Simulation summary

Crystal & Space group & System & Theory & Remark & Computed lowest direct bandgap [eV] & expt. \\
\hline
TiO2 & P3121 & +0.5% uniaxial strain along [0001] & PBE & - & 3.428 & unstrained TiO2 (anatase, I41/amd): smallest direct gap = 3.5 eV \\
SnSe & - & nanosheet & PBE & doubtful: the cell's symmetry or starting geometry may have kept it from a lower structure & 0.821 & - \\
AlB7N8 & Pmm2 & - & GFN1-xTB (tight binding) & doubtful: it relaxed to a cell whose proportions differ from the given one's by over 8% & 0.834 & - \\
NaLuZr2O6 & Fm-3m & on the lattice of NaLaZr2O6 & PBE & - & 2.093 & - \\
LiScS2 & P3m1 & +1% biaxial strain in the (0001) plane & PBE+D3(BJ) & - & 1.615 & - \\
Cu4In3GaO8 & P2/m & at 12 GPa & PBEsol & - & 0.682 & - \\
CdMg3SSe3 & R3m & - & HSE06@PBE & - & 3.015 & - \\
Rb2Mg2SbBi & P4mm & +1% uniaxial strain along [001] & PBE & - & 0.666 & - \\
SnSiO4 & Cc & -1.5% uniaxial strain along [100] & PBE+D3(BJ) & - & 2.893 & - \\
BiScO3 & R3m & at 5 GPa & GW (G₀W₀@PBEsol) & - & 4.439 & - \\
YSc2GaN4 & R3m & on the lattice of YSc2InN4 & PBE & - & 1.552 & - \\
BaSrP4O12 & P2/m & +0.75% shear strain between [100] and [010] & HSE06@PBE & - & 7.116 & - \\
HgZnS2 & P3m1 & +1.6% biaxial strain in the (0001) plane & PBE0@PBE & - & 1.984 & - \\
KNaO & F-43m & at 15 GPa & HSE06@PBE & - & 4.696 & - \\
CdHfO3 & R3c & - & HSE06@PBE & - & 4.024 & - \\
OsSbS & P21/c & on the lattice of FeSbS & optB88-vdW & - & 1.447 & unstrained OsSbS (P21/c): band gap = 1.2 eV (powder, 300 K, handbook value) \\